crystal, space group, case, theory, remark, result, experiment
HfPtGe2, "Pmn21, #31", -, r²SCAN+SOC, -, mean density of states in a window of roughly ±0.2 eV centred on EF 0.333 states/eV per atom, -
AlGaP2, P3m1, "(11-20) surface, 5.8 Å film", DFT-PBE, -, γ_surf 0.78 J/m2, -
In(001), "I4/mmm, #139", 11.3 Å thick layer, DFT (LDA), doubtful: it includes the strain energy of another functional's geometry, γ_surf 0.59 J/m2, In (I4/mmm): mean surface energy = 0.63 J/m² (generally measured just below melting point)
Mg2SnS3(10-10), "P-3m1, #164", 16.4 Å thick layer, optB86b-vdW, -, IP 4.21 eV, -
Pt3Pd2, C2/m, "(100) surface, 12.0 Å film", EAM (force field), -, γ_surf 2.07 J/m2, -
Ge5STe4, "Cm, #8", -, DFT-r2SCAN, doubtful, CBM effective mass 0.09 m0, -
TaMo3N4, P-3m1, -, PET-OMAD-S (machine-learned potential), -, bulk modulus K 339 GPa, -
SrCuO2, Cmcm, "(001) surface, 6.0 Å film", DFT-PBE, -, mean density of states in a window of roughly ±0.2 eV centred on EF 0.724 states/eV per atom, -
Pb2SSe, R-3m, "(11-20) surface, 8.5 Å film", rev-vdW-DF2, -, electron affinity χ 3.70 eV, -
Tl2Ga2SeTe2S, "Pm, #6", -, DFT-HSE06, doubtful: it includes the strain energy of another functional's geometry, ΔH_mix relative to Tl2Ga2SeTe3 (Pma2) and Tl2Ga2SeS3 (Pma2) 9.920 meV per atom, -
cubic GaP(110), -, 7.8 Å thick layer, DFT-r2SCAN, -, calculated min. direct gap 2.179 eV, bulk GaP (F-43m): smallest direct gap = 2.9 eV
In2GaAs3(100), "I-4m2, #119", 4.2 Å thick layer, optB88-vdW, -, IP 5.14 eV, -
clausthalite (PbSe), -, "As_Se defect, 1-in-16 replacement", DFT-PBEsol, -, substitution energy E_sub 1.58 eV, -
aurostibite (AuSb2), -, "Li_Au defect, 1-in-8 replacement", DFT-r2SCAN, -, lattice constant a 6.719 Å; ⟨d⟩ from the doped site to its 6 NNs 2.769 Å; relative change in volume per atom -0.765 %, -
GeC, P63/mmc, -, rev-vdW-DF2, -, calculated band-gap energy 0.39 eV, -
HfNi4As2, "P42/mnm, #136", "Hf_Ni^× defect, cell size N_atoms = 28", DFT-r2SCAN, -, average outward displacement of the defect's nearest neighbors 0.089 Å; maximum host-atom displacement Δr_max 0.229 Å, -
Ti2Ni2Cu2Al9, P3m1, "Co substituting for Ni (next to 8 Al and 3 Ti), 25% Co", DFT-PBEsol, -, lattice constant a 4.094 Å; lattice parameter c 15.77 Å; ⟨d⟩ from the doped site to its 11 NNs 2.593 Å; relative change in volume per atom -0.131 %, -
MoPt2Si3, "Pmc21, #26", -, DFT-PBEsol, -, lattice constant a 3.493 Å; b lattice parameter 9.139 Å; lattice parameter c 5.465 Å, "a = 3.484, b = 9.151, c = 5.482 Å (293 K, diffraction, on the paper's own axes)"
CaCdBi4O12, "Pm, #6", -, DFT-r2SCAN, -, CBM effective mass 0.56 m0, -
Mn3Fe3Ge2, "Amm2, #38", "Co_Mn defect (site 1 of 2), with 8.33% cobalt", DFT-PBE, -, mean density of states in a window of roughly ±0.4 eV centred on EF 0.919 states/eV per atom; spin polarisation near the Fermi level 5.60 %; total spin moment ms of the cell 43.13 μB; max. atomic spin moment ms 2.041 μB, -
rhombohedral MoS2, -, -, PBE+D3(BJ), -, average volume per atom 17.2 Å³/atom, volume = 17.73 Å³/atom (diffraction)
CaMgF4, I41md, "Cu substituting for Ca, 1 in 4", DFT-r2SCAN, -, total spin moment ms of the cell 1 μB; max. atomic spin moment ms 0.794 μB, -
rock-salt SrS, Fm-3m, "(110) surface, 16.9 Å film", revPBE+D3(BJ), -, γ_surf 1.14 J/m2, -
LiBaGaP2(100), "I-4m2, #119", 7.9 Å thick layer, DFT-PBEsol, -, γ_surf 0.78 J/m2, -